| crystal | space group | case | functional | theoretical bandgap energy [eV] | measured |
|---|---|---|---|---|---|
| ordered Na1.5Li0.5SrO2 | Cm, #8 | +1% biaxial strain parallel to (100) | DFT-HSE06 | 4.37 | - |
| V3TaCN | Imm2, #44 | - | DFT-HSE06 | 0.00 | - |
| Hf8CuRuRh2 | I4/mmm | - | DFT-HSE06 | 0.00 | - |
| BeO | P42/mnm | +1.5% uniaxial strain along [100] | HISS | 10.25 | unstrained BeO (wurtzite, P63mc): band gap = 10.6 eV |
| InGa3PBi3 | P3m1, #156 | - | MS-B86bl | 0.00 | - |
| AuSb2 | Pnnm | on the lattice of PdSb2 | DFT-HSE06 | 0.00 | unstrained AuSb2 (C2): band gap = 0 eV (a metal, no gap) |
| AgCN | P6mm, #183 | - | HSE06+D3(BJ) | 2.46 | - |
| scheelite-type LuVO4 | I41/a | +4.5% shear strain between [100] and [001] | DFT-HSE06 | 4.17 | unstrained LuVO4 (I41/amd): band gap = 3.76 eV (optical absorption) |
| TiSi3C4 | P3m1 | - | rSCAN | 1.19 | - |
| CdAuCuGeTe4 | I-4, #82 | - | revPBE0 | 0.97 | - |
| ferroelectric NbLiO3 | - | - | mBJ | 4.23 | optical gap = 3.78 eV (single crystal, indirect, non-reduced crystal, optical absorption) |
| MoNa2O2S2 | C2/c, #15 | - | HSE12s | 3.02 | - |